First-principles data

compound; symmetry; system; theory; remark; result; experimental value
Pb5Ge7; P3; -; PET-OMAD-S (machine-learned potential); without LO-TO splitting; top zone-centre optical mode 230 cm^-1; -
ZnZr2NiIn; Cmmm; P = 10 GPa; DFT-PBE; -; "distance from zirconium to the furthest atom in its first coordination sphere 2.756 angstrom; (V − V0)/V0 -7.312 %"; -
ordered Mo0.5W0.5O3; P4/mmm; (001) biaxial strain, ε = +0.5%; HSE06@PBE; -; calculated E_gap 1.76 eV; -
CrOCl; -; sheet; LDA (VWN); -; maximum site-projected spin moment 2.598 μB; -
TlLuO2; R-3m; -; DFT (r2SCAN); -; atomic volume 16.2 A^3/atom; -
Zn2GeSiN4; P21; -0.5% biaxial strain in the (001) plane; PET-MAD-S 1.6 (machine-learned potential); -; atomic volume 10.7 A^3/atom; -
CdZnAl4O8; Cm; -; HSE06@PBE; -; calculated E_gap 3.72 eV; -
PbBiSbSe4; R3m; -; DFT (LDA); -; atomic volume 27.4 A^3/atom; -
Ge2Si3; Cm; -; PBE0@PBE; -; calculated E_gap 1.63 eV; -
rutile-type ZrO2; P42/mnm; -; TPSS; doubtful: it includes the strain energy of another functional's geometry; ΔEf -3.45 eV/atom; ZrO2 (monoclinic, P21/c): formation enthalpy = -1100.6 kJ/mol (298 K)
CdZnSSe; Cm; -; DFT (LDA); doubtful: it includes the strain energy of another functional's geometry; ΔEf -0.68 eV/atom; -
InGaCdO4; R3m; constrained to the InGaZnO4 lattice; r²SCAN+rVV10; -; calculated minimum direct band gap 1.388 eV; -
orthorhombic perovskite ScAlO3; -; (001) biaxial strain, ε = -1.2%; rigid-ion Morse (force field); -; atomic volume 9.3 A^3/atom; unstrained ScAlO3 (Pnma): volume = 9.30 Å³/atom (283 K, diffraction)
V3Pb; P6_3/mmc; -; DFT (r2SCAN); -; "calculated density 9.289 g/cm3; nearest-neighbor distance averaged over all atoms 2.594 angstrom; cell length a 5.730 angstrom; unit-cell edge length c 4.527 angstrom; ⟨d⟩ from the Pb site to its 12 NNs 2.903 angstrom"; -
Bi3AsO7; P-1; +1% biaxial strain in the (001) plane; DFT (LDA); doubtful; hole eff. mass (directional harmonic avg.) 1.892 mₑ; -
Li2SrSnS4; I-42m; uniaxial strain ∥ [100]: -1.2%; HSE06@PBE; -; calculated E_gap 3.56 eV; unstrained Li2SrSnS4 (I-42m): optical gap = 3.1 eV (at an unstated temperature, from the absorption edge)
rutile MgF2; -; -; DFT-PBEsol; -; "cell length a 4.625 angstrom; unit-cell edge length c 3.055 angstrom; calculated density 3.166 g/cm3; nearest-neighbor distance averaged over all atoms 1.984 angstrom; minimum first-shell distance around F 1.984 angstrom; distance from fluorine to the furthest atom in its first coordination sphere 1.997 angstrom"; a = 4.621 Å (tetragonal), density = 3.148 g/cm³ (sellaite)
Y2ZrO5; Pnma; +1% uniaxial strain along [001]; DFT-PBEsol; -; calculated minimum direct band gap 3.905 eV; -
ZnO; -; (11-20) biaxial strain, ε = -1.5%; HSE06@PBE; -; calculated E_gap 2.46 eV; unstrained ZnO (wurtzite, P63mc): band gap = 3.37 eV
ordered InBr0.5I0.5; Cm; -; HSE06@PBE; -; calculated E_gap 0.92 eV; -
Ga2AlN3; Cmc21; -0.8% biaxial strain in the (001) plane; DFT-PBEsol; -; atomic volume 10.9 A^3/atom; -
Fe7Co6Ni; P2/m; (001) biaxial strain, ε = +1%; DFT-PBEsol; -; magnetization M 2.20 μB per atom; -
Co2NiPtGe2Si2; I4mm; -; r²SCAN+rVV10; doubtful; average DOS within approximately ±0.4 eV of the Fermi level 0.500 states/eV per atom; -
ordered Ta0.5Nb0.5N; Pmm2; (010) biaxial strain, ε = +1%; DFT-PBE; -; "distance from niobium to the furthest atom in its first coordination sphere 2.277 angstrom; strain along the (010) plane normal -0.553 %"; -
MgZn2O3; P3m1; -; DFT (LDA); -; calculated minimum direct band gap 1.159 eV; MgZn2O3 (alloy, P63mc): band gap = 3.99 eV (film, optical transmission)
Ta2O5; C2/m; -1.5% biaxial strain in (001), no Poisson relaxation; HSE06@PBE; -; calculated E_gap 3.93 eV; unstrained Ta2O5 (orthorhombic): band gap = 4.1 eV
Y2In3AlN6; Cm; constrained to the Y2Sc3AlN6 lattice; revTPSS; doubtful; hole eff. mass (directional harmonic avg.) 0.276 mₑ; -
HfWTi2O8; C222; (001) biaxial strain, ε = +3%; revPBE; -; "average DOS within approximately ±0.4 eV of the Fermi level 0.446 states/eV per atom; spin polarization around the Fermi energy 71.26 %; maximum site-projected spin moment 0.711 μB"; -
PbHgSSe; R3m; -; DFT-PBE; -; C44 -15.71 GPa; -
PbAl2ZrO6; Imm2; -; DFT-PBE; doubtful: it includes the strain energy of another functional's geometry; ΔEf -2.56 eV/atom; -
Cu2O; Pn-3m; +1.2% biaxial strain in the (111) plane; SevenNet-0+D3(BJ) (machine-learned potential); without LO-TO splitting; top zone-centre optical mode 628 cm^-1; unstrained Cu2O (cuprite, Pn-3m): highest zone-centre phonon = 605 cm⁻¹ (single crystal, infrared reflectance with Kramers-Kronig transformation)
CaSrTi2O6; Amm2; -; DFT-PBE; -; ε(0) 65.3; Sr0.5Ca0.5TiO3 (alloy): static permittivity = 236 (ceramic, at 1.2 GHz)